Computed values

RuZrHf2N4 (P4mm, No. 99)
functional: r2SCAN
density of electronic states g(E) within roughly 0.2 eV on either side of the Fermi level: 0.347 states/eV per atom

BaCa2O3 (Immm)
functional: WC
atomic volume: 16.5 A^3/atom

Hg2Mg2Se3Te (R3m, No. 160), under biaxial strain of +1% in the (11-20) plane
functional: r2SCANh
computed band-gap energy: 0.81 eV

Ru3WC4 (R3m, No. 160)
functional: mBEEF
E_f: 0.54 eV/atom

AuAg3Te2 (R32, No. 155)
functional: r2SCAN
atomic volume: 29.1 A^3/atom
lab value: AuAg3Te2 (I4132): volume 23.30 Å³/atom (diffraction)

Al7N2P5 (R3m, No. 160)
functional: PBEsol
C33: 220.9 GPa
C44: 40.42 GPa
Poisson's ratio (Hill): 0.305
empirically estimated Vickers hardness: 6.763 GPa
longitudinal acoustic velocity (polycrystalline average): 7.934 km s⁻¹
vt (polycrystal): 4.202 km s⁻¹

Zn6CdZr2 (P6/mmm, No. 191)
functional: r2SCAN
density of electronic states g(E) within roughly 0.2 eV on either side of the Fermi level: 0.465 states/eV per atom

PbAuNaSe2 (P2/c, No. 13)
functional: DSH+SOC
computed band-gap energy: 1.38 eV

ScHfIr2 (P4/mmm)
functional: SevenNet-l3i5 (machine-learned potential)
lowest optical phonon frequency at Γ (imaginary shown as negative): 75.74 cm^-1

Pb3Sn2Se2Te3 (R3m, No. 160), ε_[1-100] = -1.6%, uniaxial
functional: PBEsol
lowest optical phonon frequency at Γ (imaginary shown as negative): 34.00 cm^-1

KNaBr2 (Fm-3m, No. 225)
functional: r2SCAN
crystallographic density Dx: 3.230 g/cm³
average nearest-neighbor distance: 3.334 angstrom
a-axis length: 7.699 angstrom
average nearest-neighbor distance at the 8-coordinate Na site: 3.334 angstrom

HgAs2 (Fmmm)
functional: r2SCAN
atomic volume: 25.9 A^3/atom

AgF2H (P6_3/mmc, No. 194)
functional: GW (G0W0 from PBE)
computed band-gap energy: 4.86 eV

CoCa3C4 (C2/m, No. 12), under biaxial strain of -1% in the (100) plane
functional: PET-OMat-S (machine-learned potential)
remark: doubtful: it relaxed to a cell whose proportions differ from the given one's by over 8%; without LO-TO splitting
highest-frequency Γ mode without LO–TO splitting: 1636 cm^-1

AlB2-type scandium diboride
functional: PET-OMAD-S (machine-learned potential)
E_f: -0.89 eV/atom
lab value: formation enthalpy -307 kJ/mol (AlB2 type, solution calorimetry)

Sb2S2Te (R-3m, No. 166)
functional: PET-OMAD-S+D3(BJ) (machine-learned potential)
atomic volume: 24.6 A^3/atom

AuHgBa2As2 (P-6m2, No. 187)
functional: SevenNet-0 (machine-learned potential)
E_f: -0.86 eV/atom

Z-phase CrNbN
functional: AM05
atomic volume: 11.0 A^3/atom
lab value: volume 11.36 Å³/atom (diffraction)

NbRuCu4 (F-43m)
functional: PBEsol
unscreened plasma energy averaged over polarisation directions: 3.206 eV
direction-averaged ρλ: 14.52 10⁻¹⁶ Ω m²
Poisson's ratio (Hill): 0.326
longitudinal acoustic velocity (polycrystalline average): 5.769 km s⁻¹
vt (polycrystal): 2.933 km s⁻¹
Debye temperature from elastic constants: 422.4 K

Al3In5P8 (Cm, No. 8)
functional: GFN1-xTB (tight binding)
bulk elastic modulus: 69 GPa

Al3Au2Sr (P6/mmm, No. 191)
functional: SevenNet-l3i5 (machine-learned potential)
C44: 20.82 GPa
Poisson's ratio (Hill): 0.377
longitudinal acoustic velocity (polycrystalline average): 3.577 km s⁻¹
vt (polycrystal): 1.588 km s⁻¹
Debye temperature from elastic constants: 194.2 K

V4C (I41/amd)
functional: AM05
density of electronic states g(E) within roughly 0.2 eV on either side of the Fermi level: 0.666 states/eV per atom

GaAlS2 (Cm, No. 8)
functional: r2SCAN+D3(BJ)
effective mass of electrons: 0.72 mₑ

Sb2S2Se (R-3m, No. 166)
functional: r2SCAN+rVV10
E_f: -0.27 eV/atom

WZ aluminum arsenide, pressurized to 3 GPa
functional: PET-OMat-S+D3(BJ) (machine-learned potential)
average κL at 300 K: 60.60 W/m-K
in-plane (⊥ c) lattice thermal conductivity at 300 K: 57.88 W/m-K
c-axis phonon thermal conductivity κph at T = 300 K: 66.06 W/m-K
mean phonon thermal conductivity κph at 300 K, excluding phonon-isotope scattering: 60.60 W/m-K
lab value: AlAs (F-43m) at ambient pressure: thermal conductivity 84 W/(m K) (bulk, approximate value), thermal conductivity 0.91 W/(cm K)

InHgAgSe3 (Cm, No. 8)
functional: HSE06
computed direct gap Eg,dir: 0.326 eV

NbYS4 (I4_1/a, No. 88)
functional: PBEsol
lowest optical phonon frequency at Γ (imaginary shown as negative): 36.62 cm^-1

SnPb2STe2 (P3m1, No. 156)
functional: vdW-DF3-opt2
atomic volume: 30.8 A^3/atom

TiHfC (Fmmm, No. 69)
functional: PET-OMat-S (machine-learned potential)
bulk elastic modulus: 182 GPa

AlGaInP3 (Pmm2, No. 25)
functional: PET-OMat-S (machine-learned potential)
remark: without LO-TO splitting
highest-frequency Γ mode without LO–TO splitting: 429 cm^-1

CuLa2C (Immm, No. 71), cell parameters taken from La2RuC
functional: r2SCAN
ρ(300 K): 41.3 μΩ-cm

tin niobate (C2/c, No. 15), ε_[100] = -3.6%, uniaxial
functional: r2SCAN
a-axis length: 16.55 angstrom
lattice parameter b: 4.957 angstrom
cell parameter along the c axis: 5.616 angstrom
crystallographic density Dx: 5.774 g/cm³
average nearest-neighbor distance: 1.904 angstrom
smallest first-neighbour distance of oxygen: 1.831 angstrom
lab value: SnNb2O6 (C2/c): a = 17.12 Å (film, 20 nm, X-ray diffraction, on the paper's own axes)